First-principles data

Au2HgSnTeSe3 (Cm, No. 8) / PET-OMat-S (machine-learned potential) / E_form -0.14 eV/atom
SrCaCl2 (R-3m, No. 166) / optB86b-vdW / DOS within ~0.2 eV of E_F 0.428 states/eV per atom / average band velocity magnitude at E_F 2.626 10⁵ m/s
Fr2NaAlF6 (Fm-3m) / LDA+SOC / ν_VRH 0.358
orthorhombic lanthanum scandate (Pnma, No. 62), -0.8% biaxial strain in the (001) plane / r²SCAN / computed band-gap energy 4.47 eV; vs measured: unstrained LaScO3 (Pnma): band gap = 6.0 eV (onset of optical conductivity)
MnHfN2 (P3m1, No. 156), on the lattice of ZnHfN2 / HISS (remark: doubtful) / computed band-gap energy 1.52 eV
SrMgAsO4F (C2/c, No. 15) / r2SCAN+D3(BJ)-ATM (remark: doubtful: it includes the strain energy of another functional's geometry) / E_form -2.77 eV/atom
MgNb2Ti (P4/mmm, No. 123) / HISS+SOC (remark: without LO-TO splitting) / highest Γ-point phonon frequency 269 cm⁻¹
α-lithium antimonide / HSE / computed direct gap E_g,dir 2.530 eV; vs measured: Li3Sb (Fm-3m): smallest direct gap = 3.1 eV (film, optical)
In2GaSe3 (C2/m, No. 12) / r2SCAN+rVV10 / m_e* 0.20 m₀
TiAgSn (F-43m) / OFR2 (remark: not the ground state) / E_form 0.05 eV/atom
NaCa2CsCl6 (R3) / r²SCAN / E_form -2.52 eV/atom
SrVNO2 (Ima2, No. 46) / r²SCAN / E_form -2.38 eV/atom
Ca2Hf3O8 (C2/m, No. 12), +1.5% shear strain between [100] and [010] / GGA-PBEsol / ε_s 15.5
CdMnSe2 (Pmm2, No. 25) / GGA-PBEsol (remark: not the ground state) / elastic-constant Debye temperature T_D 185.4 K
CuYTe2 (I-42d, No. 122) / PET-MAD-S 1.6 (machine-learned potential) / cell volume per atom 33.1 A^3/atom
SrCd2N2 (P-3m1, No. 164) / HSEsol / computed band-gap energy 0.50 eV
ScAlB4 (P6/mmm, No. 191), 2 + 2 superlattice / r²SCAN / electrical resistivity at 300 K 8.7 μΩ·cm
Mg2Cd3Se2S3 (Cm) / GGA-PBEsol / m_e* 0.15 m₀
Mo5Ge2Si3 (P4/mmm, No. 123) / r2SCAN+rVV10 / cell volume per atom 14.3 A^3/atom
YZr3N4 (Pm-3m, No. 221) / r²SCAN (remark: without LO-TO splitting) / highest Γ-point phonon frequency 554 cm⁻¹
K3SbSe3 (R3m, No. 160), on the lattice of K3SbTe3 / HLE17 / computed band-gap energy 2.55 eV
Sn6TeSe3 (Amm2) / rev-vdW-DF2 / DOS within ~0.2 eV of E_F 0.373 states/eV per atom
TiW2Ga (P4/mmm, No. 123) / GGA-PBEsol / DOS within ~0.2 eV of E_F 0.511 states/eV per atom / average band velocity magnitude at E_F 5.001 10⁵ m/s / free-carrier plasma energy averaged over all directions 5.133 eV / free-carrier plasma energy in the ab plane 5.578 eV / unscreened plasma frequency along c 4.101 eV / orientation-averaged ρλ product 11.35 10⁻¹⁶ Ω m²
Ca4IrRh3Ag2 (Cm, No. 8) / r²SCAN / cell volume per atom 21.1 A^3/atom
BaAu2AgZn2 (P-3m1, No. 164) / HSE / DOS within ~0.2 eV of E_F 0.321 states/eV per atom
CaGeSi (Imma, No. 74) / rVV10 (remark: doubtful: it includes the strain energy of another functional's geometry) / E_form -0.20 eV/atom
TiRu3 (P63/mmc, No. 194) / HISS / computed band-gap energy 0.00 eV
Al6P2AsSb3 (P3m1, No. 156) / PET-OMat-S (machine-learned potential) / G_Hill 32.38 GPa / Hill Young's modulus E_H 82.15 GPa / elastic modulus C11 104.3 GPa / elastic modulus C12 35.79 GPa / elastic modulus C13 32.95 GPa / elastic modulus C33 121.2 GPa
Cs3TaTe2Po2 (Fmm2, No. 42) / HSE / cell volume per atom 51.4 A^3/atom
Pd2AgGa (I4/mmm, No. 139) / r²SCAN / E_form -0.40 eV/atom
TmBi2O4Br (P4/mmm), -0.75% biaxial strain in the (001) plane / r²SCAN / DOS within ~0.2 eV of E_F 0.647 states/eV per atom / spin polarization P close to the Fermi level -100 % / largest atomic spin magnetic moment 1.919 μB / strain energy per atom 1.439 meV/atom / average in-plane stress (tensile positive) -1.858 GPa
HgSn (Pm-3m) / HSE / cell volume per atom 25.8 A^3/atom